Crystal & Symmetry & Case & Method & Remark & Result & measured \\
\hline
MgAs2Te2Se2 & Pnma & - & perturbation theory (r2SCAN) & - & clamped-ion permittivity ε$_{∞}$ used for AMSET transport calculations 13.1 & - \\
PtS & P42/mmc & temperature: 300 & Boltzmann equation in the hybrid HSE06 & - & average κ$_{L}$ at 300 K (HSE06, BTE) 94.69 W/(m·K); lowest directional lattice thermal conductivity at 300 K from the Boltzmann transport equation with HSE06 89.49 W/(m·K); lattice thermal conductivity anisotropy ratio κ$_{max}$/κ$_{min}$ at 300 K (BTE, HSE06) 1.09; HSE06-BTE average phonon linewidth normalized by frequency at 300 K 0.16 %; wave-like tunneling fraction of κ$_{L}$ at 300 K from the Boltzmann transport equation with HSE06 0.05 % & - \\
2H-LiNbSe$_{2}$ & - & - & hybrid DFT (HSE06) & - & calculated minimum direct energy gap 1.70 eV & - \\
ZrNb2C3 & Immm & (010) surface & DFT (r2SCAN) & - & WF 3.4 eV & - \\
Mg$_{2}$RuPtIn$_{2}$ & P4$_{2}$/nnm, no. 134 & - & DFT (r2SCAN) & - & D$_{calc}$ 7.68 g/cc; formation energy with respect to competing phases 46 meV/atom; atomisation energy per atom 3.80 eV/atom; D(E$_{F}$) 0.20 per eV per atom & - \\
bismuth iron chromium oxide (Bi$_{2}$FeCrO$_{6}$) & Pc, no. 7 & - & r2SCAN+U & - & shear modulus 70 GPa; Young's modulus of elasticity 176 GPa & - \\
Ra$_{2}$BiO$_{4}$(110) surface & I4/mmm, no. 139 & - & DFT (r2SCAN) & - & ionization potential (IP) 4.5 eV & - \\
Mg$_{3}$WO$_{6}$ & R3, no. 146 & - & r2SCAN+U & - & V/N 11 Å³ per atom & - \\
PbSn$_{2}$S$_{5}$ & Pnma, no. 62 & - & a fit to the RPA's screening (on r2SCAN's bands) & - & screening parameter 1.22 Å⁻¹ & - \\
silicon carbide (SiC) & P6$_{3}$, no. 173 & - & hybrid DFT (HSE06) & - & calculated minimum direct energy gap 3.38 eV & SiC (cubic, F-43m): smallest direct gap = 6.0 eV (300 K) \\
CsCl-type cesium hydride & - & - & DFT (r2SCAN) & - & V/N 28 Å³ per atom & CsH (Fm-3m): volume = 32.40 Å³/atom (diffraction) \\
GaCd2AsS2 & No. 156 & - & r2SCAN+rVV10 & - & shear modulus 24 GPa; Young's modulus of elasticity 64 GPa & - \\
ordered W$_{0.5}$Mo$_{0.5}$GeAs & Cm, no. 8 & temperature: 300 & Boltzmann equation in the hybrid HSE06 & - & directionally averaged HSE06 κ$_{L}$ at 300 K 20.3 W/(m·K); lowest directional lattice thermal conductivity at 300 K from the Boltzmann transport equation with HSE06 17.94 W/(m·K); lattice thermal conductivity anisotropy ratio κ$_{max}$/κ$_{min}$ at 300 K (BTE, HSE06) 1.21; wave-like tunneling fraction of κ$_{L}$ at 300 K from the Boltzmann transport equation with HSE06 0.22 % & - \\
tetragonal pentavanadium trisilicide & - & - & DFT (r2SCAN) & - & bulk modulus B$_{0}$ 203 GPa & - \\
KAl3SnP4 & P3m1 & - & r2SCAN+rVV10 & - & D$_{calc}$ 2.87 g/cc; formation energy with respect to competing phases 26 meV/atom; atomisation energy per atom 3.93 eV/atom & - \\
Cu3ZnGa2 & R3m & - & DFT (r2SCAN) & - & bulk modulus B$_{0}$ 112 GPa & - \\
ScTi$_{2}$N$_{3}$(103) surface & Immm, no. 71 & - & DFT (r2SCAN) & - & WF 2.5 eV & - \\
Cd2SbAs & P212121 & - & r2SCAN+rVV10 & - & bulk modulus B$_{0}$ 54 GPa & - \\
GeB$_{3}$ & Imma, no. 74 & - & DFT (r2SCAN) & - & D$_{calc}$ 4.10 g/cc; formation energy with respect to competing phases -15 meV/atom; atomisation energy per atom 5.63 eV/atom & - \\
SiBCP(10$\bar{1}$0) surface & P3m1, no. 156 & - & DFT (r2SCAN) & may be polar & surface formation energy 2.3 J/m² & - \\
B2 ScCo & - & - & DFT (r2SCAN) & - & ΔH$_{f}$ -0.3 eV/atom & - \\
CaYHf$_{2}$N$_{4}$ & Imma, no. 74 & - & DFT (r2SCAN) & - & D$_{calc}$ 8.77 g/cc; formation energy with respect to competing phases -3 meV/atom; D(E$_{F}$) 0.14 per eV per atom & - \\
PbSn$_{7}$O$_{16}$ & P2, no. 3 & - & r2SCAN+rVV10 & - & total magnetic moment per atom 0.0 Bohr magnetons per atom & - \\
Sc2MoGeC & Cmcm & - & DFT (r2SCAN) & - & V/N 16 Å³ per atom & - \\
NaScTi$_{15}$O$_{32}$ & Pm, no. 6 & - & B3LYP & - & optical permittivity ε$_{opt}$ 4.97; frequency of the lowest Γ-point optical mode 82 cm-1; highest zone-centre phonon wavenumber with the longitudinal-optical (LO) correction 1021 cm-1 & - \\
Li$_{2}$LaScCd$_{2}$Sb$_{2}$As$_{2}$ & P$\bar{3}$m1, no. 164 & - & DFT (PBEsol) & - & calculated minimum direct energy gap 0.37 eV & - \\
TiGe$_{7}$O$_{16}$ & Cmmm, no. 65 & - & Boltzmann equation in r2SCAN & - & ratio of κ$_{L}$ in the most conductive direction to that in the least conductive at 300 K (Boltzmann transport, r²SCAN) 2.18; smallest principal value of the lattice thermal conductivity tensor at 300 K calculated with the r²SCAN functional 20.2 W/(m·K); r2SCAN Boltzmann-equation mean phonon linewidth relative to frequency at 300 K 1.20 %; lattice thermal conductivity (κ$_{xx}$ + κ$_{yy}$ + κ$_{zz}$)/3 at 300 K (r2SCAN, BTE) 28.71 W/(m·K) & - \\
Mg3SnN & Pm-3m & - & DFT (r2SCAN) & - & hyperbolic bandwidth 0.00 eV; chroma √(a*² + b*²) 10; CIE 1976 lightness (L*) 58; a* (+ red, − green) -4; CIELAB yellow-blue coordinate b* -9; minimum plasma energy over polarizations 4.47 eV & - \\
WMoO4 & Cmmm & temperature: 300 & Boltzmann equation in r2SCAN+U & without scattering by spins & average κ$_{lat}$ (r2SCAN+U, 300 K) 39.9 W/(m·K); lattice thermal conductivity along the least conductive direction at 300 K (BTE, r2SCAN+U) 25.76 W/(m·K); κ$_{L}$,max/κ$_{L}$,min at 300 K from the r²SCAN+U phonon BTE 2.58 & - \\
FeAlV2O8 & P-1 & - & r2SCAN+U & - & D$_{calc}$ 3.88 g/cc; formation energy with respect to competing phases 33 meV/atom & - \\
TiTaN$_{2}$ & P6$_{3}$/mmc, no. 194 & - & r2SCAN+rVV10 & the magnetic order is undecided & largest local moment 0.27 μ_B; net magnetization 0.12 T; spin polarization ratio at the Fermi energy (absolute value) 4 %; energy gain of the FM state over the most stable alternative spin configuration 4 meV per magnetic atom & - \\
CaAlO(BO$_{3}$) & Pccn, no. 56 & - & DFT (r2SCAN) & - & total magnetic moment per atom 0.0 Bohr magnetons per atom & - \\